Formula  Symmetry  Case  Method  Remark  Result  measured
tetragonal zircon BiVO4  I41/amd  -0.8% biaxial strain in the (001) plane  MACE-MPA-0 (machine-learned potential)  -  mean atomic volume 14.6 Å³/atom  unstrained BiVO4 (I41/amd): volume = 14.63 Å³/atom (diffraction)
ScRhPt₂  P4/mmm, no. 123  -  hybrid DFT (HSE06)  doubtful: it includes the strain energy of another functional's geometry  E_form -1.08 eV per atom  -